Calculated properties

Within SevenNet-l3i5 (machine-learned potential), the (110) tetragonal tungsten disilicide surface in I4/mmm, tetragonal (slab thickness = 6.8 Å) is found to have a specific surface energy of 1.71 J/m2. A neutral vacant La site in orthorhombic LaTh3Zn2 in Fmm2, orthorhombic (24-atom cell, μ_i = μ_i(pure element)) was studied in DFT-r2SCAN, where its E_form equals 2.48 eV. Within mBJ, CdAl2Se4 in C2 is found to have an average electron effective mass of 0.25 m_0. rhombohedral InGaO3 in R32, rhombohedral was studied in MACE-MPA-0 (machine-learned potential), where its volume equals 11.6 Å3/atom. Measurements on InGaO3 (P63/mmc) find a volume of 11.42 Å³/atom (diffraction). the (001) orthorhombic ZrTi4N5 surface in Immm, orthorhombic (slab thickness = 22.9 Å) was studied in DFT-r2SCAN, where its vacuum work function equals 2.90 eV. the (001) rock-salt tin telluride surface (slab thickness = 9.4 Å) was studied in WC (remark: doubtful: it includes the strain energy of another functional's geometry), where its specific surface energy equals 0.29 J/m2. monoclinic LaY5Al2O12 in Cm, monoclinic was studied in DFT-PBEsol (remark: doubtful), where its hole effective mass (harmonic mean over directions) equals 1.945 m_0. Within DFT (LDA), the (110) orthorhombic hafnium titanate surface in Pmc21, orthorhombic (slab thickness = 7.1 Å) is found to have a CBM depth below vacuum of 4.42 eV. Within HSE06+D3(BJ), a sheet of rhombohedral antimony selenide in R-3m, rhombohedral (3L) is found to have an ionization energy of 5.24 eV. As measured, Sb2Se3 (orthorhombic, Pbnm setting, Pnma) has an ionisation energy of 5.13 eV ((100) face, XPS valence band edge and secondary electron cut-off). Within DFT-PBEsol, Ba4TiFeTa2O12 in I4/mmm is found to have a magnetization M of 0.21 μB per atom. Within WC, Hg7SeSTe5 in Cm (remark: doubtful: it includes the strain energy of another functional's geometry) is found to have an E_f of -0.12 eV atom⁻¹. Within DFT-PBEsol, Li4Al3GaO8 in C2 is found to have an alloy formation enthalpy from the P41212 parent compounds LiAlO2 and LiGaO2 of 2.658 meV per atom. Within PET-OMat-S (machine-learned potential), neutral Sb on the As site (site 2 of 4) in monoclinic In4As3Sb in Cm, monoclinic (32-atom cell, μ_i = μ_i(pure element)) is found to have an E_form of 0.33 eV. Within DFT-PBEsol, a neutral vacant Ga site in θ-CuGa2 in P4/mmm, tetragonal (Ga-rich case, periodic cell with 24 atoms) is found to have an E_form of 1.19 eV. A (001) film of aluminum (ca. 10 Å thick, outermost aluminum exchanged for silver) was studied in DFT-PBEsol (remark: doubtful), where its D(E) averaged from about 0.2 eV below to about 0.2 eV above E_F equals 0.468 states/eV per atom. rhombohedral BaHfSbBi in R3m, rhombohedral was studied in PET-OMat-S (machine-learned potential), where its softest optical mode frequency at q = 0 (negative if unstable) equals 70.22 cm⁻¹. Within DFT-PBE, a neutral Si interstitial in rhombohedral Zn2SnSiO6 in R3, rhombohedral (40-atom simulation cell) is found to have a maximum displacement of a host atom from its unrelaxed position of 0.995 Å. rutile-type silica was studied in HSEsol, where its theoretical band gap E_g equals 7.46 eV. As measured, it has an optical gap of 8.75 eV (single crystal, 290 K, optical absorption threshold). Within DFT-PBE, trigonal Hg3Zn3Se3TeS2 in P31m, trigonal is found to have a G_VRH of 18.38 GPa, a polycrystalline Young's modulus (Hill) of 48.88 GPa, a frequency of the highest optical mode at Γ in the computed cell of 251.1 cm⁻¹, an alloy formation enthalpy from the P3m1 parent compounds HgZnSeTe and HgZnSeS of -5.294 meV per atom, a Poisson's ratio (Voigt–Reuss–Hill average) of 0.330 and a v_L (polycrystal) of 3.368 km/s. tetragonal Cd4HgTe5 in I-4, tetragonal was studied in PET-MAD-S 1.6 (machine-learned potential), where its G_VRH equals 9.35 GPa, its polycrystalline Young's modulus (Hill) equals 25.89 GPa, its second-order elastic constant C11 equals 47.30 GPa, its second-order elastic constant C12 equals 30.59 GPa, its second-order elastic constant C13 equals 34.25 GPa and its second-order elastic constant C33 equals 43.43 GPa. cubic Ga4As3N in P-43m, cubic was studied in PBE+D3, where its volume equals 20.1 Å3/atom. Within revPBE+D3(BJ), rhombohedral lanthanum gallate is found to have a theoretical widest gap in the density of states around E_F of 3.343 eV and a theoretical energy separation between the highest filled and lowest empty states of 3.343 eV. Experimentally, LaGaO3 (Pnma) has a band gap of 4.4 eV. Within DFT-PBEsol, Al substituting for Pb in PbMgSeTe in R3m (1 in 7) is found to have a substitution energy of 0.78 eV. Vanadium on a lattice site in alpha-titanium (1 out of 36) was studied in DFT-PBEsol, where its unit cell dimension a equals 2.892 Å, its lattice parameter c equals 4.591 Å, its mean dopant–neighbour distance over the 12 closest atoms equals 2.836 Å and its volume change per atom equals -0.613 %. the (11-20) trigonal Ga2AlAs2Sb surface in P3m1, trigonal (slab thickness = 8.4 Å) was studied in DFT-PBE, where its specific surface energy equals 0.50 J/m2. A neutral vacant P site (site 3 of 3) in monoclinic InGa2P3 in P21, monoclinic (24-atom cell, μ_i = μ_i(pure element)) was studied in PET-OMat-S (machine-learned potential), where its E_form equals 3.04 eV. Within DFT-PBEsol, Bi substituting for Si (next to 8 Ni and 3 Pt) in Pt3Ni5Si4 in P3m1 (25% Bi) is found to have a D(E) averaged from about 0.4 eV below to about 0.4 eV above E_F of 0.450 states/eV per atom. Within rSCAN, a (001) film of IrGe (ca. 9 Å thick, outermost germanium exchanged for lead) is found to have a vacuum work function of 4.41 eV. Within PBE+D3(BJ), a neutral O interstitial in Cu in Fm-3m (27-atom cell, from the pure elements) (remark: doubtful: it includes the strain energy of another functional's geometry) is found to have an E_form of 0.56 eV. A (101) film of hafnium oxide (~9 Å thick) was studied in PW91, where its ionization energy equals 6.80 eV. the (11-20) rhombohedral GaAlO3 surface in R3c, rhombohedral (slab thickness = 9.8 Å) was studied in PBE+D3(BJ), where its ionization energy equals 7.17 eV. orthorhombic CoNiIrSi6 in Imm2, orthorhombic was studied in PET-OMat-S (machine-learned potential), where its E_f equals -0.44 eV atom⁻¹.